CuW3Ti2 (space group C2, No. 5), at a pressure of 3 GPa / DFT-PBEsol / distance from tungsten to the furthest atom in its first coordination sphere 2.918 angstrom / dilatation ΔV/V -1.374 %
ZrCu (space group Cm, No. 8) / DFT-PBE / density of states N(E) averaged over approximately E_F ± 0.2 eV 1.001 states/eV per atom
Sn4InPdY2 (space group P4/mmm, No. 123), -3% axial strain in the [110] direction / DFT-PBEsol / lattice parameter a 4.561 angstrom / unit-cell edge length c 8.723 angstrom / ρ 8.004 g/cm³ / mean nearest-neighbour (NN) spacing 3.088 angstrom / shortest Y–neighbor distance in the first coordination shell 3.065 angstrom / distance from yttrium to the furthest atom in its first coordination sphere 3.293 angstrom
PbZrCa2O6 (space group P4/mmm, No. 123) / DFT (LDA) / effective mass of electrons 0.33 m₀
NbTaLi2O6 (space group R3, No. 146), 54% unlike-species pairs, R3 ordering / DFT-PBEsol / atomic volume 12.0 A^3/atom
rock-salt NaCl (space group Fm-3m) / DFT (LDA) / theoretical minimum direct band gap 5.072 eV; vs experiment: band gap 8.5 eV (NaCl type)
β-tin Si / DFT-PBE / atomic volume 15.4 A^3/atom; vs experiment: Si (Fd-3m): volume 20.02 Å³/atom (300 K, diffraction)
TiO2 (space group Fd-3m, No. 227), -0.75% equibiaxial strain in (110) / GFN1-xTB (tight binding) / E(ε) − E(0) 0.674 meV atom⁻¹ / mean in-plane stress σ_∥ (positive = tensile) -0.681 GPa